Al1 P1 S2 Se2 in P1 by GGA-PBEsol (remark: doubtful) => hole conductivity effective mass (directional harmonic mean) 0.814 m0
Al1 Ir2 Mn1 in Fm-3m, same cell size and shape as MnCo2Al by GGA-PBEsol => electronic DOS in a window of about ±0.2 eV centered on the Fermi energy 0.535 states/eV per atom, average Fermi velocity 2.709 10⁵ m/s, spin polarisation in the vicinity of the Fermi level 82.37 %, max. atomic spin moment m_s 3.041 μ_B
NaLuRuH6 in F-43m by GGA-PBEsol => static k value 13
Cu1 In1 Mg2 Se4 in I-42m, same cell size and shape as Mg2CuGaSe4 by PBEsol+D3 => calculated electronic band gap 0.8 eV
H2 Na2 S1 Se1 in Pm by GGA-PBEsol => electron band mass 0.30 m0
Hg1 Pb2 Sn1 Te4 in P4mm by LDA => lowest zone-centre optic mode frequency (negative when imaginary) 11.65 cm⁻¹
Nb2Ni2GeSi in P4mm by r²SCAN => phonon-limited in-plane resistivity ρ_ab at 300 K 45.38 uOhm cm, phonon contribution to the c-axis resistivity at 300 K 17.09 uOhm cm, λ_ep 0.379, electron mean free path λ (300 K) 4.180 nm
As1 F1 La1 Rh1 in P4/nmm by HSE => calculated electronic band gap 0.0 eV
Ba2N2Te in C2/m by MACE-MPA-0 (machine-learned potential) => G_VRH 11.72 GPa, VRH-averaged elastic modulus E 31.08 GPa, Poisson's ratio (Voigt–Reuss–Hill average) 0.326, longitudinal sound velocity v_l (polycrystalline) 3.057 km/s, v_t (polycrystal) 1.554 km/s, Debye temperature from elastic constants 167.9 K
As1 Cs2 F6 Rb1 in Fm-3m, under uniaxial strain of +1.6% in the [110] direction by GGA-PBEsol (remark: without LO-TO splitting) => top zone-centre optical mode 471 cm⁻¹
C1 N1 Ti2 W2 in Imm2 by optB88-vdW => electronic DOS in a window of about ±0.2 eV centered on the Fermi energy 0.668 states/eV per atom
BZO (BaZrO3) in I4/mcm by LDA => calculated electronic band gap 3.1 eV [lab value: BaZrO3 (Pm-3m): band gap = 4.97 eV (powder, 295 K, diffuse reflectance)]
Al1 Ga2 N3 in Imm2 by TM => calculated electronic band gap 2.5 eV [lab value: Al1 Ga2 N3 (alloy, P63mc): band gap = 4.09 eV (film, photoluminescence peak)]
C2 Hf1 V2 in Immm by HSE => Debye temperature from elastic constants 627.2 K
Cu1 Ni1 Si2 Zr1 in I-4m2, under uniaxial strain of -1.2% in the [100] direction by r²SCAN => cell length c 9.952 Å, mass density 6.493 g/cm^3, nearest-neighbor distance averaged over all atoms 2.404 Å, minimum first-shell coordination distance d_min of Si 2.285 Å, longest Si–neighbour distance in the first coordination sphere 2.311 Å, mean lateral strain ε_lat 0.350 %
Al3 As2 N1 in I-4m2, (001)-plane biaxial strain: +3% by GGA-PBEsol (remark: without LO-TO splitting) => top zone-centre optical mode 458 cm⁻¹
SrThF6 in Fm-3m by PET-MAD-S 1.6 (machine-learned potential) => cell volume per atom 25 Å³ per atom
Ti2NbMg in P4/mmm by SOGGA11 => cell volume per atom 19 Å³ per atom
La4 Lu1 in R-3m, at 2 gigapascals by PET-MAD-S 1.6 (machine-learned potential) => lowest zone-centre optic mode frequency (negative when imaginary) -29.41 cm⁻¹
cubic BaFeO3 in Pm-3m by PET-OMat-S (machine-learned potential) (remark: without LO-TO splitting) => top zone-centre optical mode 425 cm⁻¹
Au1 Pd1 Ti6 in Pm-3 by LDA => electronic DOS in a window of about ±0.2 eV centered on the Fermi energy 1.138 states/eV per atom
C2 S1 Se1 Y4 in P-6m2 by LDA => electronic DOS in a window of about ±0.2 eV centered on the Fermi energy 0.070 states/eV per atom
Sr6Mg3ZnCu2 in Cmmm by PET-MAD-S 1.6 (machine-learned potential) => G_VRH 13.30 GPa, VRH-averaged elastic modulus E 33.99 GPa, highest zone-center phonon frequency of the computed cell 168.0 cm⁻¹, mixing energy relative to Sr2MgZn and Sr2MgCu in the P4/mmm structure 1.620 meV/atom, Poisson's ratio (Voigt–Reuss–Hill average) 0.278, longitudinal sound velocity v_l (polycrystalline) 3.554 km/s
Hg2 P4 Pb1 Sn1 in I-4 by N12 => lowest zone-centre optic mode frequency (negative when imaginary) 38.93 cm⁻¹